Computed values

Cd₅BeS₅Se (Cm) / DFT (PBEsol) / heat of formation -0.63 eV/atom
CaCuZn₂Se₄ (I4̄2m) / PET-OMat-S (machine-learned potential) / heat of formation -0.74 eV/atom
BaAuZn₂Ga (I4mm) / PET-OMat-S (machine-learned potential) / heat of formation -0.41 eV/atom
MgK₂SnS₄ (P4̄2m) / SevenNet-l3i5 (machine-learned potential) / heat of formation -0.98 eV/atom
MgBiSeS (R3m) / HSE06 hybrid DFT (remark: doubtful: it includes the strain energy of another functional's geometry) / heat of formation -0.62 eV/atom
B2PSb (Pmc21) / DFT-LDA (remark: doubtful: it includes the strain energy of another functional's geometry) / heat of formation 0.04 eV/atom
Ca₂NbO₄ (I4/mmm) / DFT (PBEsol) / heat of formation -2.84 eV/atom
PtTi₂Se₂Te₄ (P6̄m2) / HSE06 hybrid DFT (remark: doubtful: it includes the strain energy of another functional's geometry) / heat of formation -0.49 eV/atom
Fe3Pb (P63/mmc) / r2SCAN meta-GGA / heat of formation 0.25 eV/atom
Ta₅Cr₃ (P4/mmm) / RPA@r2SCAN / heat of formation 0.01 eV/atom
CaMgOS (P6₃mc) / TM / heat of formation -2.31 eV/atom
PdCoSn₆ (R3̄) / r2SCAN+rVV10 (remark: doubtful: it includes the strain energy of another functional's geometry) / heat of formation 0.03 eV/atom
Hf₂Co₂Au (P4/mbm) / AM05 / heat of formation -0.47 eV/atom
Ge2Sn4Se5Te (P3m1) / r2SCAN meta-GGA / heat of formation -0.30 eV/atom
W₂CoNiAl₄ (P4mm) / r2SCAN meta-GGA / heat of formation -0.25 eV/atom
hexagonal YSi₂ / r2SCAN-L / heat of formation -0.48 eV/atom
Hf₂Zn₃Al₃ (Pmmm) / AM05 (remark: doubtful: it includes the strain energy of another functional's geometry) / heat of formation -0.42 eV/atom; vs expt.: Hf2Zn3Al3 (alloy, Pm-3m): formation enthalpy -360.8 kJ/mol (300 K, direct drop calorimetry)
Sc₅Ag₄Zn (P4/mmm) / r2SCAN meta-GGA / heat of formation -0.31 eV/atom
Cd₄SnTe₅ (R3̄m) / TPSS (remark: doubtful: it includes the strain energy of another functional's geometry) / heat of formation -0.30 eV/atom
BaCuMnTe₃ (P2₁/m) / DFT (PBEsol) / heat of formation -0.61 eV/atom
Ge3P4 (P-43m) / revTPSS / heat of formation 0.03 eV/atom
SrAuAg (C2/m) / OFR2 (remark: doubtful: it includes the strain energy of another functional's geometry) / heat of formation -0.53 eV/atom
Bi₂GeN₂O₂ (P3̄m1) / MACE-MPA-0 (machine-learned potential) / heat of formation -0.20 eV/atom
CsSnI₂Br perovskite (P4/mmm) / DFT (PBEsol) / heat of formation -1.20 eV/atom
MgMo₅Te₈ (F4̄3m) / vdW-DF3-opt1 / heat of formation 0.15 eV/atom
ScAgZrSe₄ (Imma) / LAK (remark: doubtful: it includes the strain energy of another functional's geometry) / heat of formation -1.37 eV/atom
Ba₂Ti₁₃O₂₂ (Cmce) / AM05 (remark: doubtful: it includes the strain energy of another functional's geometry) / heat of formation -3.10 eV/atom
Rb₂VI₅Br (I4mm) / HSE06 hybrid DFT / heat of formation -1.20 eV/atom
ordered Si₀.₂₅Ge₀.₇₅ (P3m1) / PET-OMAD-S (machine-learned potential) / heat of formation 0.01 eV/atom
HfCo₂NiSi₅ (P3m1) / SOGGA / heat of formation -0.60 eV/atom
Ti₂CSb (P6₃/mmc) / AM05 / heat of formation -0.77 eV/atom
stannite Ag₂ZnSnS₄ / DFT (PBEsol) / heat of formation -0.39 eV/atom